Computed values

L12 NbZn3 / DFT (PBEsol) / cell volume per atom 15 Å³/atom; vs experimental value: volume = 15.22 Å³/atom (diffraction)
MoNbTe3 (P2_1/m, #11) / PET-MAD-S 1.6 (machine-learned potential) (remark: without LO-TO splitting) / highest Γ-point phonon frequency 260 cm⁻¹
Mg3Te8Zn5 (Pm, #6) / r2SCAN meta-GGA / theoretical smallest valence-to-conduction band gap at the same k-point 1.963 eV
Ga2LaNi (Cmmm, #65), at p = 12 GPa / LDA (VWN) / near-Fermi-level density of states (DOS, window half-width ≈ 0.2 eV) 0.692 states/eV per atom
ZrTi3Si4 (Pmm2) / DFT (PBEsol) / unit-cell parameter a 3.660 angstrom / b 7.497 angstrom / lattice parameter c 4.429 angstrom / theoretical density 4.745 g/cm^3 / mean distance to the closest neighbouring atom 2.606 angstrom
δ-WN (P-6m2) / DFT (PBE) / near-Fermi-level density of states (DOS, window half-width ≈ 0.2 eV) 0.514 states/eV per atom / ⟨vF⟩ 7.074 10⁵ m/s
SrMg2CO (P3m1) / PBE+D3 / wavenumber of the lowest-lying optical phonon at the Brillouin zone centre (negative if imaginary) 132.6 cm⁻¹
BaSi (barium monosilicide) (Cmcm, #63), at p = 1 GPa / r2SCAN meta-GGA (remark: doubtful) / ⟨vF⟩ 3.276 10⁵ m/s
Ga2NP (P3m1, #156), (0001) plane strained biaxially by -3% / DFT (PBE) / strain along the (0001) plane normal 1.432 %
S4SnTi (P3m1, #156), (0001) plane strained biaxially by -2% / PBE+D3(BJ) / strain along the (0001) plane normal 1.116 %
In2SnTi12Tl (P-6m2, #187), uniaxial ε_[0001] = +2.25%, ε⊥ = 0 / DFT (PBEsol) / mean distance to the closest neighbouring atom 2.898 angstrom / shortest Sn–X distance (X in the first shell) 2.920 angstrom / longest Sn bond length in the first coordination shell 2.940 angstrom
HfMo2N3 (Cm, #8) / r2SCAN meta-GGA / cell volume per atom 11 Å³/atom
BrCsF (I4/mmm, #139), ε_biax = +1.5% in the (001) plane, all other strains zero / DFT (PBEsol) / E_strain 1.068 meV/atom / ⟨σ∥⟩ (tension positive) 0.535 GPa
Se (P3121), +1.5% biaxial strain in the (0001) plane / DFT-LDA / conduction-band effective mass 0.08 m_0
InN (indium(III) nitride), ε_biax = -3% in the (10-10) plane, all other strains zero / PET-OMat-S (machine-learned potential) (remark: without LO-TO splitting) / highest Γ-point phonon frequency 586 cm⁻¹; vs experimental value: InN (F-43m): highest zone-centre phonon = 457 cm⁻¹ (film, Raman scattering)
GeO4Sn (Cmmm, #65), -3% axial strain in the [010] direction / SevenNet-l3i5 (machine-learned potential) / E_strain 11.94 meV/atom / uniaxial stress (+ tensile, − compressive) -11.89 GPa
K6S4Zn (P6_3mc, #186), -1.5% axial strain in the [11-20] direction / DFT (PBEsol) / conduction-band effective mass 0.35 m_0
rock-salt ZrC (Fm-3m) / r2SCAN meta-GGA / unit-cell parameter a 4.713 angstrom / theoretical density 6.550 g/cm^3 / mean distance to the closest neighbouring atom 2.357 angstrom; vs experimental value: a = 4.67 Å (face-centred cubic), density = 6.44 g/cm³ (given as specific gravity)
B4CoLu2Ru5 (Cmmm, #65), (010) plane strained biaxially by +1% / DFT (PBEsol) / cell volume per atom 12 Å³/atom
NbMoAl4 (F222), at 10 GPa / revTPSS / near-Fermi-level density of states (DOS, window half-width ≈ 0.2 eV) 0.779 states/eV per atom
Li2O6SbTa (R3, #146), (0001) plane strained biaxially by +1% / DFT-LDA / E_strain 1.322 meV/atom / ⟨σ∥⟩ (tension positive) 2.447 GPa
GeSbScSe4 (Cmme, #67) / DFT (PBEsol) (remark: doubtful: it includes the strain energy of another functional's geometry) / ΔEf -0.7 eV/atom
GaInS2 (P-6m2, #187) / PET-OMat-S+D3(BJ) (machine-learned potential) (remark: without LO-TO splitting) / highest Γ-point phonon frequency 329 cm⁻¹
SeTeZn2 (P2, #3), ε_biax = +2.4% in the (100) plane, all other strains zero / DFT (PBEsol) / mean distance to the closest neighbouring atom 2.556 angstrom / shortest Te–X distance (X in the first shell) 2.652 angstrom / longest Te bond length in the first coordination shell 2.715 angstrom
BaPbZr2O6 (Pmm2), +1.5% biaxial strain in the (100) plane / HSE06 hybrid DFT / theoretical Eg 4.9 eV
CaZrO3 (P4mm) / SevenNet-0 (machine-learned potential) / cell volume per atom 15 Å³/atom; vs experimental value: CaZrO3 (Pm-3m): volume = 12.99 Å³/atom (diffraction)
InN2Sc (P4/mmm, #123) / r2SCAN meta-GGA / theoretical smallest valence-to-conduction band gap at the same k-point 1.356 eV
Pb2Se4Si (P2_1/c, #14), +1% axial strain in the [001] direction / GFN1-xTB (tight binding) / E_strain 0.259 meV/atom / uniaxial stress (+ tensile, − compressive) 0.298 GPa
CsInCl4 (P42/nmc), at 4 GPa / DFT (PBE) / conduction-band effective mass 0.49 m_0
C2HfSi (R3m, #160) / PET-OMAD-S+D3(BJ) (machine-learned potential) / elastic stiffness constant C44 19.60 GPa / VRH Poisson's ratio 0.359
AgCuS (Pnma) / PET-OMAD-S (machine-learned potential) / ΔEf -0.1 eV/atom
ZrSe2 (zirconium(IV) selenide) (Fm-3m, #225) / DFT (PBEsol) / ⟨vF⟩ 3.412 10⁵ m/s / energy relative to the P42/nmc phase 55.57 meV/atom